Computed values

With optPBE-vdW, we obtain for Cu2CdGeS3Se (space group Cm) a V/N of 21.6 Å³/atom. Calculations on Sr2OBr2 (space group Ibam) with DSH yield a theoretical VBM–CBM gap of 6.47 eV. With WC, we obtain for TiCu2Si (space group F-43m) a V/N of 12.9 Å³/atom. With hybrid DFT (HSE06), we obtain for Au3O2 (space group R-3m) a theoretical VBM–CBM gap of 0.00 eV. With hybrid DFT (HSE06), we obtain for CsLiSO4 (space group F-43m) a theoretical lowest direct bandgap of 7.104 eV. With r2SCAN+SOC, we obtain for Na2LaBiSe4 (space group P2/m) a theoretical VBM–CBM gap of 1.48 eV. Calculations on RbIn4I5 (space group I4/m) (+2.25% biaxial strain in the (001) plane) with DFT (r2SCAN) yield a lowest zone-center optical phonon frequency (negative if imaginary) of 14.97 cm^-1. With DFT (PBEsol), we obtain for CsSbTeO6 (space group P312) a theoretical lowest direct bandgap of 2.949 eV. With DFT (r2SCAN), we obtain for SnSi2CGe2 (space group I-4m2) a lowest zone-center optical phonon frequency (negative if imaginary) of 61.55 cm^-1. Calculations on CaZnAl2 (space group R-3m) with hybrid DFT (HSE06) yield a V/N of 22.4 Å³/atom. With vdW-DF-C09, we obtain for CdZn2STe2 (space group I-4m2) (+3% uniaxial strain along [001]) a lowest zone-center optical phonon frequency (negative if imaginary) of 35.99 cm^-1. Calculations on Cu2CdSnS2Se2 (space group Fmm2) with DFT (r2SCAN) (remark: without LO-TO splitting) yield an ω_max(Γ) of 315 cm^-1. Calculations on LaCN2Cl (space group P21/m) with DFT (PBEsol) yield a theoretical lowest direct bandgap of 3.536 eV. With WC, we obtain for ZnTe (space group P6422) (+2.4% biaxial strain in the (11-20) plane) a V/N of 25.6 Å³/atom. In the lab, unstrained ZnTe (F-43m) shows a volume of 28.22 Å³/atom (diffraction). With DFT (LDA), we obtain for anatase TiO2 (space group I41/amd) (+0.8% biaxial strain in the (001) plane) a theoretical lowest direct bandgap of 2.338 eV. Experiment gives unstrained TiO2 (anatase, I41/amd) a smallest direct gap of 3.5 eV. Calculations on RbIO3 (space group Pmn21) with DFT (r2SCAN) yield a formation energy from the elements of -1.12 eV/atom. Calculations on VMoIrRh (space group Pmmm) with DFT (r2SCAN) yield an e-ph coupling constant of 0.710 and an electron mean free path at 300 K of 5.452 nm. With hybrid DFT (HSE06), we obtain for Co2MnAl (space group P4/mmm) a theoretical VBM–CBM gap of 0.00 eV. With DFT (r2SCAN), we obtain for Y2PtAl3 (space group R-3m) a V/N of 19.3 Å³/atom. With HISS, we obtain for chalcopyrite CuAlS2 (+2% uniaxial strain along [001]) a theoretical VBM–CBM gap of 3.74 eV. Experiment gives unstrained CuAlS2 (chalcopyrite, I-42d) a band gap of 3.6 eV. Calculations on In2Ga2N3As (space group Pmm2) with DFT (PBEsol) yield a B0 of 120 GPa. With hybrid DFT (HSE06), we obtain for Ta3Ni2 (space group I4/mmm) a V/N of 15.1 Å³/atom. Calculations on RbBa2TaO5 (space group Immm) (+1.6% biaxial strain in the (010) plane, other dimensions held) with DFT (r2SCAN) yield a lowest zone-center optical phonon frequency (negative if imaginary) of -72.19 cm^-1, a one-third of the trace of the high-frequency dielectric tensor of 3.815 and a directionally averaged long-wavelength refractive index of 1.953. With PBEsol0, we obtain for Al4PAs2Sb (space group I-4) (on the lattice of Ga4PAs2Sb) a theoretical lowest direct bandgap of 2.283 eV.